First-principles data

Within r²SCAN+rVV10, the cesium sodium tantalum phosphide CsNa₂TaP₈ [P4/nnc] is found to have a mean atomic volume of 27 Å3/atom.
the magnesium palladium bromide MgPdBr₆ [P3̄1c] was studied in DFT (r2SCAN), where its mean atomic volume equals 29 Å3/atom.
Within DFT (r2SCAN), the nickel scandium sulfide NiSc₆S₅ [C2/m] is found to have a mean atomic volume of 18 Å3/atom.
Within DFT (r2SCAN), intermetallic BaCu₉Al₂ [I4₁/amd] is found to have a mean atomic volume of 15 Å3/atom.
Within DFT (r2SCAN), KBa2O(PO4) [I4/mcm] is found to have a mean atomic volume of 17 Å3/atom.
Within DFT (r2SCAN), W4IrB4 [C2/m] is found to have a mean atomic volume of 11 Å3/atom.
Within DFT (r2SCAN), aluminium phosphate (AlPO₄) [P6] is found to have a mean atomic volume of 19 Å3/atom. In experiments on AlPO4 (P3121), the volume is 12.86 Å³/atom (diffraction).
Within DFT (r2SCAN), Cd₂In₄N₇Ni₂₁Sb [P4/mmm] is found to have a mean atomic volume of 11 Å3/atom.
Within DFT (r2SCAN), the molybdenum nitride Mo₃N₄ [R3̄m] is found to have a mean atomic volume of 10 Å3/atom.
Within r²SCAN+U, the calcium copper palladium oxide Ca₇Cu₁₆PdO₃₂ [P2] is found to have a mean atomic volume of 11 Å3/atom.
Within DFT (r2SCAN), Ba3Ga3Ge2NbO14 [P321] is found to have a mean atomic volume of 15 Å3/atom.
sodium monophosphide (NaP) [P2₁2₁2₁] was studied in DFT (r2SCAN), where its mean atomic volume equals 21 Å3/atom. Experimentally, it has a volume of 21.60 Å³/atom (diffraction).